Task: estimate the r²SCAN result for tetragonal LaSn$_{2}$Zn (P4/nmm) (remark: without LO-TO splitting).
Answer: highest-frequency Γ mode without LO–TO splitting 170 1/cm

Q: What does MACE-MPA-0 (machine-learned potential) give for tetragonal AlIn$_{5}$Ni$_{2}$Ru$_{4}$ (I4/mmm) (remark: without LO-TO splitting)?
A: The highest-frequency Γ mode without LO–TO splitting is 224 1/cm.

Q: What does PET-OMat-S (machine-learned potential) give for monoclinic LuSe$_{4}$Ta (P2/c) (-2% uniaxial strain along [010]) (remark: without LO-TO splitting)?
A: The highest-frequency Γ mode without LO–TO splitting is 258 1/cm.

Task: estimate the r²SCAN result for tetragonal AgAlTe$_{2}$ (I$\bar{4}$2d) (-1.6% uniaxial strain along [110]) (remark: without LO-TO splitting).
Answer: highest-frequency Γ mode without LO–TO splitting 317 1/cm

Q: What does SevenNet-0 (machine-learned potential) give for tetragonal AgAsGa$_{2}$Te$_{2}$ (I$\bar{4}$m2) (remark: without LO-TO splitting)?
A: The highest-frequency Γ mode without LO–TO splitting is 215 1/cm.

Task: estimate the r²SCAN result for rhombohedral BiCsS$_{2}$ (R3m) (remark: without LO-TO splitting).
Answer: highest-frequency Γ mode without LO–TO splitting 252 1/cm

Task: estimate the r²SCAN result for D022 Ni$_{3}$Ta (-1.2% biaxial strain in the (100) plane) (remark: without LO-TO splitting).
Answer: highest-frequency Γ mode without LO–TO splitting 258 1/cm

Q: What does r²SCAN give for monoclinic Al$_{2}$As$_{2}$GaInSb$_{2}$ (Pm) (+1.5% biaxial strain in the (010) plane, other dimensions held) (remark: without LO-TO splitting)?
A: The highest-frequency Γ mode without LO–TO splitting is 339 1/cm.

Task: estimate the r²SCAN result for monoclinic Ge$_{4}$VW (C2/m) (remark: without LO-TO splitting).
Answer: highest-frequency Γ mode without LO–TO splitting 274 1/cm

Task: estimate the PBEsol result for Na4AuBr3 (Cmmm) (remark: without LO-TO splitting).
Answer: highest-frequency Γ mode without LO–TO splitting 201 1/cm

Q: What does rVV10 give for AlBr2 (C2/m) (remark: doubtful: it relaxed to a cell whose proportions differ from the given one's by over 8%; without LO-TO splitting)?
A: The highest-frequency Γ mode without LO–TO splitting is 453 1/cm.

Q: What does PBEsol give for rhombohedral CaN$_{2}$Zr (R$\bar{3}$m) (at 4 GPa) (remark: without LO-TO splitting)?
A: The highest-frequency Γ mode without LO–TO splitting is 618 1/cm.

Q: What does HISS+SOC give for tetragonal AlInP$_{2}$ (I$\bar{4}$2d) (+3% biaxial strain in the (001) plane) (remark: without LO-TO splitting)?
A: The highest-frequency Γ mode without LO–TO splitting is 432 1/cm.

Task: estimate the PET-OMat-S (machine-learned potential) result for TiCu4 (I4/m) (remark: without LO-TO splitting).
Answer: highest-frequency Γ mode without LO–TO splitting 258 1/cm

Task: estimate the PBEsol result for orthorhombic Hg$_{2}$SeTe$_{2}$Zn (Imm2) (at 3 GPa) (remark: without LO-TO splitting).
Answer: highest-frequency Γ mode without LO–TO splitting 201 1/cm

Q: What does PBEsol give for monoclinic S$_{2}$Zr (P2$_{1}$/m) (remark: without LO-TO splitting)?
A: The highest-frequency Γ mode without LO–TO splitting is 346 1/cm.
In experiments on S2Zr (1T trigonal, P-3m1), the highest zone-centre phonon is 334 cm⁻¹ (300 K, micro-Raman spectroscopy).

Q: What does r²SCAN give for tetragonal FeGa$_{5}$La (P4/mmm) (remark: not the ground state; doubtful; without LO-TO splitting)?
A: The highest-frequency Γ mode without LO–TO splitting is 239 1/cm.

Q: What does MACE-MPA-0 (machine-learned potential) give for monoclinic Cu$_{3}$Ni$_{2}$ (C2/m) (remark: without LO-TO splitting)?
A: The highest-frequency Γ mode without LO–TO splitting is 229 1/cm.

Task: estimate the HSE06 result for rhombohedral Cu$_{2}$In$_{4}$Ni (R$\bar{3}$m) (remark: without LO-TO splitting).
Answer: highest-frequency Γ mode without LO–TO splitting 225 1/cm

Task: estimate the r²SCAN result for trigonal C$_{2}$NTi$_{3}$ (P$\bar{3}$m1) (+0.8% uniaxial strain along [1-100]) (remark: without LO-TO splitting).
Answer: highest-frequency Γ mode without LO–TO splitting 699 1/cm

Task: estimate the r²SCAN result for rhombohedral NiPt (R$\bar{3}$m) (on the lattice of CuNi) (remark: without LO-TO splitting).
Answer: highest-frequency Γ mode without LO–TO splitting 360 1/cm

Q: What does PET-OMAD-S (machine-learned potential) give for Ta2WTi (F-43m) (remark: without LO-TO splitting)?
A: The highest-frequency Γ mode without LO–TO splitting is 228 1/cm.

Q: What does r²SCAN give for monoclinic As$_{2}$Mg$_{2}$PSbSi$_{2}$ (C2) (-3% biaxial strain in the (001) plane) (remark: without LO-TO splitting)?
A: The highest-frequency Γ mode without LO–TO splitting is 478 1/cm.

Q: What does r²SCAN give for trigonal Ag$_{2}$Rh$_{3}$Sb (P$\bar{3}$m1) (-1.2% biaxial strain in the (0001) plane) (remark: without LO-TO splitting)?
A: The highest-frequency Γ mode without LO–TO splitting is 222 1/cm.

Q: What does rVV10 give for trigonal SSe$_{5}$Zr$_{3}$ (P3m1) (-1% biaxial strain in the (0001) plane) (remark: without LO-TO splitting)?
A: The highest-frequency Γ mode without LO–TO splitting is 303 1/cm.

Task: estimate the PBEsol result for trigonal ClF$_{2}$K$_{3}$ (P$\bar{3}$m1) (remark: without LO-TO splitting).
Answer: highest-frequency Γ mode without LO–TO splitting 255 1/cm

Q: What does MACE-MPA-0 (machine-learned potential) give for tetragonal AlMg$_{2}$NbO$_{6}$ (I4/m) (remark: without LO-TO splitting)?
A: The highest-frequency Γ mode without LO–TO splitting is 892 1/cm.

Q: What does r²SCAN give for HfSn2 (I4/mcm) (remark: without LO-TO splitting)?
A: The highest-frequency Γ mode without LO–TO splitting is 199 1/cm.

Q: What does HSE06+D3 give for 1T-Se$_{2}$Sn (P$\bar{3}$m1) (+1.5% shear strain between [11-20] and [1-100]) (remark: without LO-TO splitting)?
A: The highest-frequency Γ mode without LO–TO splitting is 259 1/cm.

Q: What does PBEsol give for tetragonal CdSe$_{4}$SnZn (I$\bar{4}$) (+2% biaxial strain in the (001) plane) (remark: without LO-TO splitting)?
A: The highest-frequency Γ mode without LO–TO splitting is 233 1/cm.

Task: estimate the r²SCAN result for Cu2MgSiSeTe3 (Cm) (remark: without LO-TO splitting).
Answer: highest-frequency Γ mode without LO–TO splitting 368 1/cm

Task: estimate the SevenNet-l3i5 (machine-learned potential) result for trigonal AgCuF$_{6}$ (P312) (remark: without LO-TO splitting).
Answer: highest-frequency Γ mode without LO–TO splitting 403 1/cm